Simulation summary

According to HSE06, Sr2La2Sc2O7S in Cmmm has a calculated least direct gap of 4.39 eV. At the HSE06 level, Sn₂GeSi in I4̄2d shows a calculated least direct gap of 0.59 eV. At the HSE06 level, WSi₂N₄ in P6̄m2 shows a calculated least direct gap of 2.85 eV and a calculated band gap with spin-orbit coupling of 2.49 eV. At the HSE06 level, CsAgUTeS2 in Cmcm shows a calculated least direct gap of 1.80 eV. According to HSE06, BaLaAgTe₃ in Cmcm has a calculated least direct gap of 1.84 eV. According to HSE06, BaBeH₂F₂ in Pnma has a calculated least direct gap of 5.45 eV. In experiments on Th2N2Te ((Na0.25Bi0.75)2O2Cl type, I4/mmm), the density is 9.44 g/cm³ (X-ray density). According to HSE06, Th₂N₂Te in P3̄m1 has a calculated least direct gap of 1.56 eV and a density of 9.48 g/cm³. According to HSE06+D3, In(SeO₄)(OH) in P2₁2₁2₁ has a calculated least direct gap of 4.71 eV, a calculated band gap with spin-orbit coupling of 4.65 eV, a density of 4.66 g/cm³ and an energy above competing phases of -25 meV/atom. Experiment gives Al2SiO5 (Pnma) a band gap of 9.1 eV (single crystal, XPS valence edge plus core-level electron energy loss onset). According to HSE06, sillimanite (Al2SiO5) in Pnma has a calculated least direct gap of 7.23 eV. According to HSE06, PbAl₂O₄ in Ama2 has a calculated least direct gap of 5.27 eV and a calculated band gap with spin-orbit coupling of 5.01 eV. According to HSE06, LaOSe in I4/mmm has a calculated least direct gap of 2.12 eV, a calculated band gap with spin-orbit coupling of 1.95 eV, a density of 5.82 g/cm³ and an energy above competing phases of 39 meV/atom. According to PBE0, CaAlBO₄ in Pnma has a calculated least direct gap of 7.85 eV, a density of 3.32 g/cm³ and an energy above competing phases of 41 meV/atom. At the r²SCANh level, LiSbTe2 in R-3m shows a calculated least direct gap of 1.38 eV, a calculated band gap with spin-orbit coupling of 1.01 eV, a density of 5.59 g/cm³ and an energy above competing phases of 30 meV/atom. At the HSE06 level, K₃VO₄ in Pnma shows a calculated least direct gap of 5.66 eV. At the HSE06 level, CoGaO3 in C2/m shows a calculated least direct gap of 3.61 eV. At the PBEsol level, RuO₄ in I4̄3m shows a calculated least direct gap of 2.52 eV. Experiment gives CdAl2Se4 (I-4) a band gap of 3.07 eV (single crystal, 85 K, transmittance and reflectance) and a band gap of 3.08 eV (13 K, optical energy gap). At the HSE06 level, defect chalcopyrite CdAl2Se4 in I-4 shows a calculated least direct gap of 3.13 eV and a calculated band gap with spin-orbit coupling of 2.99 eV. According to r2SCAN, Cu₂WTe₄ in I4̄2m has a calculated least direct gap of 0.98 eV and a calculated band gap with spin-orbit coupling of 0.72 eV. At the HSE06 level, Sr4LaAsSe4 in I4/m shows a calculated least direct gap of 1.60 eV and a calculated band gap with spin-orbit coupling of 1.56 eV. At the HSE06 level, In3SbS6 in P21/m shows a calculated least direct gap of 2.31 eV and a calculated band gap with spin-orbit coupling of 2.23 eV. In the lab, ZnGa2Se4 (defective stannite, I-42m) shows a band gap of 2.44 eV (single crystal, 0 K, temperature-dependent optical absorption). In the lab, ZnGa2Se4 (phase not stated) shows a band gap of 2.2 eV (298 K, approximate; structure uncertain). According to HSE06, ZnGa₂Se₄ in C2 has a calculated least direct gap of 2.36 eV and a calculated band gap with spin-orbit coupling of 2.22 eV. According to HSE06, NaLiSr₄BiAsTe₂ in Pmmn has a calculated least direct gap of 1.68 eV and a calculated band gap with spin-orbit coupling of 1.28 eV. According to HSE06, Rb₂OsO₅ in Pnma has a calculated least direct gap of 3.18 eV. In experiments on TiO2 (anatase, I41/amd), the smallest direct gap is 3.98 eV (experiment quoted from earlier work). According to HSE06, hollandite TiO2 in I4/m has a calculated least direct gap of 4.25 eV.